Simulation summary

crystal	symmetry	case	method	remark	result	experiment
rhombohedral dibismuth tritelluride	-	-	revPBE+D3	-	elastic stiffness constant C33 56.9 GPa; elastic stiffness constant C44 42.3 GPa; elastic stiffness constant C66 31.0 GPa	C33 52 GPa (Brillouin scattering near the c axis), C44 25 GPa (Brillouin scattering near the c axis), C66 23.35 GPa (single crystal, 300 K, sound velocity)
CdI2-type titanium(II) chloride	P-3m1, No. 164	-	r2SCAN+U+rVV10	it relaxed far from the starting structure	volume 23 Å3/atom	-
CrB-type scandium monosilicide	-	at the r²SCAN equilibrium geometry	RPA	-	cohesive energy (Ec) 4.99 eV/atom	-
NaCl-type thulium(II) telluride	-	4f in valence	B3LYP	-	a-axis lattice constant 6.515 Å	a = 6.353 Å